Calculated properties

DFT-r2SCAN run on CeCu4Al2 (space group Pnma) finished: formation energy per atom = -0.3 eV atom⁻¹
DFT-r2SCAN run on Rh2NdGe2 (space group I4/mmm) (remark: 4f moments left out) finished: magnetization M = 0.0 μ_B/atom; vs lab value: saturation moment per atom 0.518 μB (in a saturating field, 4.2 K, extraction magnetometry)
learned potential, on a structure that it relaxed and DFT didn't run on Co2PS3 (space group P21), (001) surface, slab: large finished: H2O adsorption energy from a machine learning potential (structure relaxed with that potential, not DFT) = -0.74 eV, NH3 adsorption energy from a machine learning potential (structure relaxed with that potential, not DFT) = -1.24 eV, ΔE_ads(H2O) − ΔE_ads(NH3) predicted by a machine-learning force field (MLFF) on a structure relaxed by the MLFF rather than DFT = 0.497 eV
r2SCAN+rVV10 run on GdHI2 (space group P6_3/mmc) finished: shear modulus G = 16 GPa, Young's modulus (Y) = 41 GPa
G0W0 from r2SCAN (with r2SCAN's spin-orbit coupling added) run on YPS4 (space group P-1) finished: minimum vertical band gap from one-shot GW with spin-orbit coupling = 3.69 eV, computed G0W0+SOC direct–fundamental gap difference = 0.09 eV
DFT-r2SCAN run on PdZr2Sb3(001) surface (space group P-4m2) finished: r2SCAN-calculated hydrogen adsorption energy ΔE_H = -0.08 eV
DFT-r2SCAN run on InCu5 (space group P-62m) finished: formation energy per atom = 0.0 eV atom⁻¹
r2SCAN+rVV10 run on ThCl2 (space group P6_3/mmc) finished: exfoliation energy = 14.8 meV Å⁻²
the study of a defect (r2SCAN+rVV10, against HSE06's band edges) run on ordered CdSnSb0.5As1.5 (space group C2), interstitial Cl atom finished: defect formation energy at mid-gap under the most favorable growth conditions = 1.95 eV, ΔEf of the interstitial (EF at mid-gap, μ of the pure element) = -0.09 eV
DFT-r2SCAN run on CoGeAs (space group P2_1/c) (remark: the magnetic order is undecided) finished: magnetization M = 0.0 μ_B/atom
DFT-r2SCAN run on NbTi4N4(001) surface (space group I4/m) finished: r2SCAN-calculated hydrogen adsorption energy ΔE_H = -0.56 eV, r2SCAN-calculated nitrogen adsorption energy ΔE_N = -3.09 eV, r2SCAN adsorption energy of H relative to that of N = 2.527 eV
DFT-r2SCAN run on SmCoGa2 (space group Cmmm) finished: theoretical density = 7.80 g/cm³, formation energy ΔEcp relative to the most competing phases = 67 meV per atom, N(EF) = 0.53 per eV per atom
the study of a defect (r2SCAN+rVV10, against HSE06's band edges) run on Ag2SiSe3 (space group Cmc2_1), substitutional Ni on the Si site finished: defect formation energy at mid-gap under the most favorable growth conditions = 0.85 eV
r2SCAN+U run on BaMnO3 (space group Pm-3m) finished: magnetization M = 0.0 μ_B/atom
DFT-r2SCAN run on Ni31Cr (space group I4/mmm) finished: formation energy per atom = 0.0 eV atom⁻¹
DFT-r2SCAN run on Mn6UGe6 (space group Immm) (remark: the magnetic order is undecided) finished: highest magnetic moment on any atom = 2.60 Bohr magnetons, magnetic polarization J = 0.71 T, absolute spin polarisation at the Fermi level = 15 %, E(lowest non-FM order) − E(FM) = -25 meV per magnetic atom